Simulation summary

Boltzmann equation in r2SCAN predicts that wurtzite gallium nitride has a wave-like tunneling fraction of the lattice thermal conductivity at 300 K from the Boltzmann transport equation with r2SCAN of 0.02 %, a max-to-min anisotropy ratio of the phonon thermal conductivity at 300 K from r²SCAN BTE calculations of 1.01, a κ_lat along the lowest-conductivity axis (T = 300 K, r²SCAN) of 230 W m-1 K-1, an average phonon linewidth-to-frequency ratio at 300 K from the Boltzmann transport equation with r2SCAN of 0.17 % and a Tr(κL)/3 at 300 K from DFT (r2SCAN) and the Boltzmann transport equation of 230.30 W m-1 K-1. In the lab, GaN (P63mc) shows a thermal conductivity of 210 W/(m K) (300 K).
r2SCAN+U gives K2MnV4O12 (space group P21/c) a bulk modulus K of 32 GPa.